DFT results

ScGaIn2N4 [Pm], on the lattice of In2GaAlN4 / hybrid DFT (HSE06) / calculated smallest direct gap: 2.273 eV
SnGe3Se4 [Pm], +1.5% uniaxial strain along [010], other dimensions held / GLLB-SC / calculated smallest direct gap: 1.449 eV
CdGe2Cl6 [P-3m1] / r2SCAN+rVV10 / calculated smallest direct gap: 3.054 eV
Ge4SSe2Te [Pm] / HSE06@PBE / calculated smallest direct gap: 1.210 eV
InBr3 [P21/c] / PBE0 / calculated smallest direct gap: 4.257 eV
Mo3WSe8 [P-6m2] / LAK / calculated smallest direct gap: 1.419 eV
β-Ga2O3, +2.4% biaxial strain in the (001) plane / HSE06@PBE / calculated smallest direct gap: 3.616 eV; vs lab value: unstrained Ga2O3 (β, C2/m): smallest direct gap = 4.9 eV (ARPES)
ZnTeO4 [F-43m] / DFT (r2SCAN) / calculated smallest direct gap: 2.485 eV
PbO [Pmn21], +0.75% biaxial strain in the (010) plane / HSE06@PBE / calculated smallest direct gap: 2.708 eV; vs lab value: unstrained PbO (P4/nmm): smallest direct gap = 2.84 eV (300 K, optical absorption)
Zn3HgSe2Te2 [Pmm2] / PBE+D3(BJ) / calculated smallest direct gap: 0.306 eV
ZrSSe [P3m1] / HSE06@PBE / calculated smallest direct gap: 2.329 eV
spinel MgGa2O4 [Fd-3m] / PBE0@PBE / calculated smallest direct gap: 6.020 eV
SnF2 [P41212], +1.6% uniaxial strain along [100], other dimensions held / DFT (LDA) / calculated smallest direct gap: 3.737 eV
cubic Rb2Se, at 4 GPa / HSE06@PBE / calculated smallest direct gap: 3.562 eV
Pb2HfSnO6 [Pmm2], +0.8% uniaxial strain along [100] / HSE06@PBE / calculated smallest direct gap: 3.728 eV
Ge3Si [R3m], +1.2% shear strain between [0001] and [11-20] / revTPSS / calculated smallest direct gap: 0.396 eV